Simulation summary

Compound, Space group, Case, Method, Remark, Result, observed
Ti4Nb2CN5(100) surface, "C2/m, No. 12", t_film = 9.1 Å, r2SCAN+D3(BJ), doubtful: it includes the strain energy of another functional's geometry, specific surface energy 3.17 J/m2, -
LaFe, R-3m, "(11-20) surface, 7.9 Å film", DFT (PBEsol), -, vacuum work function 3.00 eV, -
CeOBiS2, P4/nmm, "(100) surface, 4.0 Å film", DFT (PBEsol), -, magnetic moment per atom 0.14 μ_B/atom, -
ErGa, Cmcm, -, DFT (r2SCAN), -, DOS near E_F (about ±0.2 eV) 1.756 states/eV per atom; mean magnitude of the group velocity on the Fermi surface 1.238 10⁵ m/s; spin polarization P close to the Fermi level -59.04 %; maximum local spin moment 3.009 μB, "ordered moment = 8.7 μB (for Er, 3 K, high-resolution neutron powder diffraction)"
RhBi2, P-1, "neutral Rh vacancy (site 2 of 2), 24-atom cell, Bi-rich", DFT (PBEsol), -, formation enthalpy 0.45 eV, -
Sr2CaI6, "C2/m, No. 12", "isolated sheet, 1-layer slab", HSE06+D3, -, theoretical minimum vertical band gap 5.302 eV, -
CaRuCuSi2(100) surface, "I-4m2, No. 119", t_film = 11.9 Å, HSE03, doubtful: it includes the strain energy of another functional's geometry, specific surface energy 1.46 J/m2, -
CdHg2ZnTe4, P-42m, "In substituting for Zn, 1 in 4", DFT (PBEsol), doubtful, substitutional energy 0.39 eV, -